## orthorhombic Ta2NbGe6 (C222, No. 21)
DFT (PBEsol) results
room-temperature resistivity: 45.4 micro-ohm cm

## tetragonal SrSnP (P4/nmm, No. 129)
DFT (PBEsol) results
room-temperature resistivity: 35.6 micro-ohm cm

## rhombohedral InGeTe2 (R-3m, No. 166), (0001) plane strained biaxially by +3%
DFT (PBEsol) results
room-temperature resistivity: 40.7 micro-ohm cm

## trigonal Ta3Zr2CN4 (P3m1, No. 156), at the lattice parameters of Ta3Nb2CN4
DFT (PBEsol) results
room-temperature resistivity: 31.5 micro-ohm cm

## TiAl (P21/m)
DFT (PBEsol) results
remark: doubtful: it relaxed to a cell whose proportions differ from the given one's by over 8%
room-temperature resistivity: 30.8 micro-ohm cm
experimental value: TiAl (P4/mmm): resistivity = 31 μΩ cm (295 K)

## cubic ScZrRuRh (F-43m, No. 216)
r2SCAN meta-GGA results
room-temperature resistivity: 10.5 micro-ohm cm

## orthorhombic Sc3Ru2Pt (Cmmm, No. 65), at the lattice parameters of Sc3Ru2Ni
DFT (PBEsol) results
room-temperature resistivity: 4.8 micro-ohm cm

## rhombohedral Zr2AuAl3 (R-3m, No. 166)
r2SCAN meta-GGA results
room-temperature resistivity: 46.7 micro-ohm cm